{"compound": "Ag2PbGeCl6", "space_group": "R3", "method": "DFT-PBEsol", "conduction-band effective mass [m_e]": 0.88}
{"compound": "Cd2Zn3S3Se2", "space_group": "Imm2", "system": "+3% biaxial strain in the (010) plane", "method": "DFT-PBEsol", "min. optical phonon freq. at Γ (imag. as negative) [1/cm]": 44.27}
{"compound": "monoclinic Pd2ZrCeSb2", "space_group": "#12", "method": "DFT-r2SCAN", "largest atomic spin magnetic moment [μB]": 0.977}
{"compound": "orthorhombic InLiSSe", "space_group": "#24", "system": "+1.5% strain applied along the [100] axis", "method": "DFT-r2SCAN", "min. optical phonon freq. at Γ (imag. as negative) [1/cm]": 77.31, "average high-frequency dielectric constant": 4.982, "isotropically averaged refractive index n(λ → ∞)": 2.232}
{"compound": "orthorhombic PtY2Si", "space_group": "#38", "method": "PET-OMAD-S (machine-learned potential)", "min. optical phonon freq. at Γ (imag. as negative) [1/cm]": 104.2}
{"compound": "tetragonal Bi2Cu2O2SSe", "space_group": "#99", "system": "+1.2% strain applied along the [001] axis", "method": "rVV10", "atomic volume [A^3/atom]": 17.6}
{"compound": "monoclinic AuLiP2", "space_group": "#12", "method": "DFT-r2SCAN", "atomic volume [A^3/atom]": 19.1}
{"compound": "cubic Al4PdRu3", "space_group": "#229", "method": "RPA@r2SCAN", "energy relative to the composition-weighted average of PdAl and RuAl in their Pm-3m forms [meV per atom]": -48.90}
{"compound": "tetragonal CdAg2GeS4", "space_group": "#121", "system": "+2% uniaxial deformation along [100], cell otherwise fixed", "method": "B3LYP", "calculated E_gap [eV]": 1.86, "expt.": "unstrained CdAg2GeS4 (Pna21): band gap 2.32 eV (UV/vis/NIR diffuse reflectance)"}
{"compound": "Y3Si2N3O4", "space_group": "I-4m2", "system": "on the lattice of La3Si2N3O4", "method": "DFT-HSE06", "calculated E_gap [eV]": 2.48}
{"compound": "BaCo2Sb2", "space_group": "I4/mmm", "method": "DFT-r2SCAN", "min. optical phonon freq. at Γ (imag. as negative) [1/cm]": 64.05}
{"compound": "monoclinic Pt3Co", "space_group": "#12", "method": "DFT-HSE06", "bulk elastic modulus [GPa]": 227}